Computed values

Compound	Symmetry	System	Functional	Result	experimental value
calcite-type InBO3	R-3c	-	r²SCAN	lowest optical phonon at the zone centre (negative if imaginary) 154.8 cm⁻¹	-
trigonal Mo$_4$SSe$_4$Te$_3$	P3m1	-	PET-OMat-S+D3(BJ) (machine-learned potential)	lowest optical phonon at the zone centre (negative if imaginary) 18.04 cm⁻¹	-
MgZn2O3	P3m1	-	GGA-PBEsol	lowest optical phonon at the zone centre (negative if imaginary) 82.95 cm⁻¹	-
hexagonal LaZn$_2$	P6/mmm	-	DFT-LDA	lowest optical phonon at the zone centre (negative if imaginary) 115.3 cm⁻¹	-
cubic cesium hexachloroplatinate	Fm$\bar{3}$m	under uniaxial strain of -1.5% in the [001] direction	GGA-PBE	lowest optical phonon at the zone centre (negative if imaginary) 41.62 cm⁻¹; mean electronic relative permittivity 2.936; long-wavelength refractive index (mean over directions) 1.713; birefringence (extraordinary less ordinary index) 0.000	Cs2PtCl6 (Fm-3m): refractive index 1.757 (on a powder)
rhombohedral As$_2$GaIn	R$\bar{3}$m	-	GGA-PBEsol	lowest optical phonon at the zone centre (negative if imaginary) 79.53 cm⁻¹	-
rhombohedral Al$_4$As$_3$Sb	R3m	+1% (0001) biaxial strain	GGA-PBE	lowest optical phonon at the zone centre (negative if imaginary) 48.63 cm⁻¹	-
wurtzite aluminum nitride	P6$_3$mc	under uniaxial strain of -2% in the [0001] direction	PET-OMat-S (machine-learned potential)	lowest optical phonon at the zone centre (negative if imaginary) 239.1 cm⁻¹	-
Heusler AlFe$_2$V	-	under uniaxial strain of -4.5% in the [001] direction	DFT-LDA	lowest optical phonon at the zone centre (negative if imaginary) 249.1 cm⁻¹	-
BrMoTe$_4$	-	freestanding sheet, uniaxial strain of +2% in the sheet plane, transverse to the shortest primitive vector	SevenNet-0 (machine-learned potential)	lowest optical phonon at the zone centre (negative if imaginary) 25.06 cm⁻¹	-
trigonal titanium disulfide	P$\bar{3}$m1	+1% (0001) biaxial strain	r2SCAN+rVV10	lowest optical phonon at the zone centre (negative if imaginary) 142.7 cm⁻¹	-
CdZnSe2	P3m1	-	optB88-vdW	lowest optical phonon at the zone centre (negative if imaginary) 37.27 cm⁻¹	-
rhombohedral N$_3$Nb$_2$Ta	R32	-	GGA-PBE	lowest optical phonon at the zone centre (negative if imaginary) 240.6 cm⁻¹	-
KLiAu2S2	Amm2	+1.6% biaxial strain in the (001) plane, other dimensions held	PET-MAD-S 1.6+D3(BJ) (machine-learned potential)	lowest optical phonon at the zone centre (negative if imaginary) -176.8 cm⁻¹	-
hcp Hf	P63/mmc	+1.5% biaxial strain in the (10-10) plane, other dimensions held	PET-OMAD-S (machine-learned potential)	lowest optical phonon at the zone centre (negative if imaginary) 74.09 cm⁻¹	-
trigonal copper aluminum ditelluride	P3m1	+0.5% (0001) biaxial strain	PET-MAD-S 1.6+D3(BJ) (machine-learned potential)	lowest optical phonon at the zone centre (negative if imaginary) 42.61 cm⁻¹	-
tetragonal Al$_2$As$_3$Ga	I$\bar{4}$m2	under uniaxial strain of -1% in the [001] direction	GGA-PBEsol	lowest optical phonon at the zone centre (negative if imaginary) 78.25 cm⁻¹	-
cubic silica	Fd$\bar{3}$m	+1% (111) biaxial strain	Tersoff (force field)	lowest optical phonon at the zone centre (negative if imaginary) -257.7 cm⁻¹	-
2H-MoTe2	P63/mmc	-	rev-vdW-DF2	lowest optical phonon at the zone centre (negative if imaginary) 24.61 cm⁻¹	-
cubic Au$_3$NbSe$_4$	P$\bar{4}$3m	-	PBE+D3(BJ)-ATM	lowest optical phonon at the zone centre (negative if imaginary) 28.42 cm⁻¹	-
orthorhombic AsMg$_3$P	Pmm2	-1.5% (010) biaxial strain	GGA-PBEsol	lowest optical phonon at the zone centre (negative if imaginary) 106.2 cm⁻¹	-
W2MoSi6	C222	+1.2% biaxial strain in the (100) plane	r²SCAN	lowest optical phonon at the zone centre (negative if imaginary) 155.3 cm⁻¹	-
FeSi-type GeRu	-	-1.5% (001) biaxial strain	MACE-MPA-0+D3(BJ) (machine-learned potential)	lowest optical phonon at the zone centre (negative if imaginary) 119.4 cm⁻¹	-
2H-tungsten diselenide	-	+0.5% (0001) biaxial strain	PBE+D3(BJ)	lowest optical phonon at the zone centre (negative if imaginary) 25.90 cm⁻¹; mean electronic relative permittivity 13.12	-
rhombohedral Hf$_4$S$_7$Se	R3m	-	GGA-PBE	lowest optical phonon at the zone centre (negative if imaginary) 47.54 cm⁻¹	-
TiTaRu2	Fm-3m	-	SevenNet-0 (machine-learned potential)	lowest optical phonon at the zone centre (negative if imaginary) 69.03 cm⁻¹	-
cubic HfNi$_2$	Fd$\bar{3}$m	lattice fixed to that of HfW$_2$	MACE-MPA-0 (machine-learned potential)	lowest optical phonon at the zone centre (negative if imaginary) -55.74 cm⁻¹	-
orthorhombic titanium orthosilicate	Cmmm	-	rigid-ion Morse (force field)	lowest optical phonon at the zone centre (negative if imaginary) 38.71 cm⁻¹	-
monoclinic cadmium sulfite	P2$_1$/m	lattice fixed to that of PbSO$_3$	SevenNet-0 (machine-learned potential)	lowest optical phonon at the zone centre (negative if imaginary) 11.99 cm⁻¹	-
WC-type NbN	P-6m2	-	GGA-PBEsol	lowest optical phonon at the zone centre (negative if imaginary) 525.7 cm⁻¹	-
orthorhombic MnNi$_5$PdPt	Pmmm	-	SevenNet-0 (machine-learned potential)	lowest optical phonon at the zone centre (negative if imaginary) 70.83 cm⁻¹	-
orthorhombic HfPtSi	Pnma	-	GGA-PBE	lowest optical phonon at the zone centre (negative if imaginary) 71.68 cm⁻¹	-